Simulation summary

HSE06@PBE predicts that an isolated sheet of Zn<sub>3</sub>Si<sub>2</sub>GeCl<sub>18</sub> has a theoretical VBM–CBM gap of 3.72 eV.
In the lab, bulk GaCuTe2 (chalcopyrite, I-42d) shows a band gap of 1.23 eV. r²SCAN predicts that a (1 1 0)-oriented surface of chalcopyrite GaCuTe<sub>2</sub> (I-42d, #122) (4.2 Å thick film) has a theoretical VBM–CBM gap of 1.48 eV.
HSE06@PBE predicts that Ge<sub>2</sub>Bi<sub>3</sub>SbTe<sub>8</sub> (Pm, #6) has a theoretical VBM–CBM gap of 0.75 eV.
RPBE gives AgNaCO<sub>3</sub> (P6<sub>3</sub>/mmc, #194) a theoretical VBM–CBM gap of 1.21 eV.
HSE06@PBE predicts that Bi<sub>2</sub>Sb<sub>2</sub>S<sub>3</sub>Te<sub>3</sub> (Cm, #8) has a theoretical VBM–CBM gap of 0.38 eV.
vdW-DF-C09 predicts that the (110) surface of RbAu (Pm-3m) (14.8 Å film) has a theoretical VBM–CBM gap of 0.30 eV.
HSE03 gives GeHf<sub>3</sub>Si<sub>2</sub>N<sub>8</sub> (Pm, #6) a theoretical VBM–CBM gap of 3.08 eV.
GGA-PBEsol gives the (010) surface of W2Mo (Fmmm) (11.1 Å film) a theoretical VBM–CBM gap of 0.00 eV.
LAK gives TiPtSSe3 (C2/m) a theoretical VBM–CBM gap of 0.23 eV.
HSE gives an isolated sheet of GeSb<sub>2</sub>Te<sub>4</sub> (R3m, #160) (thickness 1 layer) a theoretical VBM–CBM gap of 0.59 eV.
In the lab, Sb2Se3 (Pnma) shows a band gap of 1.2 eV (orthorhombic). rev-vdW-DF2 gives orthorhombic Sb2Se3 (Pnma) a theoretical VBM–CBM gap of 0.78 eV.
GGA-PBE gives a (0 1 0)-oriented surface of AlCuPt (Ima2, #46) (6.5 Å thick film) a theoretical VBM–CBM gap of 0.00 eV.
HSE06@PBE predicts that an isolated sheet of PTeAsSe<sub>2</sub> (Cm, #8) (thickness 1 layer) (remark: doubtful: the k-points may have missed a band edge, or a crossing of bands) has a theoretical VBM–CBM gap of 0.63 eV.
In experiments on KO3Cl (P21/m), the band gap is 8.0 eV (reflection and photoemission yield spectra). r²SCAN+D3(BJ) gives monoclinic KO<sub>3</sub>Cl a theoretical VBM–CBM gap of 6.02 eV.
When GaSe (R3m) is measured, the band gap is 2.3 eV (film, doped, 3 layers, 77 K, Scanning tunnelling spectroscopy). HSE06@PBE gives an isolated sheet of γ-GaSe (R3m, #160) (layer count 2) a theoretical VBM–CBM gap of 2.23 eV.
Experimentally, MoWS2Se2 (alloy, P63/mmc) has an optical gap of 1.74 eV (nanostructure, UV-Vis absorbance). HSE06@PBE predicts that an isolated sheet of MoWS<sub>2</sub>Se<sub>2</sub> (Cm, #8) (layer count 2) has a theoretical VBM–CBM gap of 1.76 eV.
GGA-PBEsol predicts that a (1 1 0)-oriented surface of VZrC<sub>2</sub> (P4/mmm, #123) (8.9 Å thick film) has a theoretical VBM–CBM gap of 0.00 eV.
GGA-PBEsol gives SrBaSb<sub>6</sub> (P4/mmm, #123) a theoretical VBM–CBM gap of 0.00 eV.
GGA-PBEsol gives Cu<sub>2</sub>Ga<sub>2</sub>InAlO<sub>8</sub> (Pm, #6) a theoretical VBM–CBM gap of 0.00 eV.
r²SCAN predicts that a (11-20)-oriented surface of ZnAlInO<sub>4</sub> (R3m, #160) (6.6 Å thick film) has a theoretical VBM–CBM gap of 2.37 eV.
When bulk GeSe (Pnma) is measured, the band gap is 1.0 eV (single crystal, optical absorption). HSE06@PBE gives the (11-20) surface of rhombohedral GeSe (R3m) (11.7 Å film) a theoretical VBM–CBM gap of 1.03 eV.
When NiZr (Cmcm) is measured, the band gap is 0 eV (CrB type, a metal, no gap). GGA-PBEsol predicts that B33 NiZr (Cmcm, #63) has a theoretical VBM–CBM gap of 0.00 eV.
revPBE gives TiHfGeSiO<sub>8</sub> (Pm, #6) a theoretical VBM–CBM gap of 1.83 eV.
HSE06@PBE predicts that Sn<sub>2</sub>GeSiO<sub>8</sub> (P2/m, #10) has a theoretical VBM–CBM gap of 2.94 eV.
PBE+U gives NbHf2VO8 (C222) a theoretical VBM–CBM gap of 1.31 eV.
GGA-PBEsol gives a (1 1 0)-oriented surface of TaMgN<sub>2</sub> (P4/mmm, #123) (10.9 Å thick film) a theoretical VBM–CBM gap of 0.00 eV.
As measured, bulk MgO (Fm-3m) has a band gap of 7.77 eV (reflectance). GGA-PBEsol predicts that the (11-20) surface of wurtzite MgO (P63mc) (6.6 Å film) has a theoretical VBM–CBM gap of 3.07 eV.
GGA-PBE gives a slab model of the (111) surface of Ta (thickness ≈ 10 Å, Nb substituted for the outermost Ta) a theoretical VBM–CBM gap of 0.00 eV.
HSE06@PBE predicts that HfGeO4 (I41/a) has a theoretical VBM–CBM gap of 6.24 eV.
Experimentally, bulk AgMg (Pm-3m) has a band gap of 0 eV (metallic, no gap). GGA-PBE predicts that a (1 1 0)-oriented surface of CsCl-type AgMg (11.6 Å thick film) has a theoretical VBM–CBM gap of 0.00 eV.
GGA-PBE gives a (1 0 0)-oriented surface of AlIn<sub>2</sub>As<sub>3</sub> (I-4m2, #119) (8.5 Å thick film) a theoretical VBM–CBM gap of 0.99 eV.
In experiments on AlGa2N3 (alloy, P63mc), the band gap is 4.09 eV (film, photoluminescence peak). GGA-PBE predicts that a (0 1 0)-oriented surface of AlGa<sub>2</sub>N<sub>3</sub> (Imm2, #44) (19.1 Å thick film) has a theoretical VBM–CBM gap of 2.00 eV.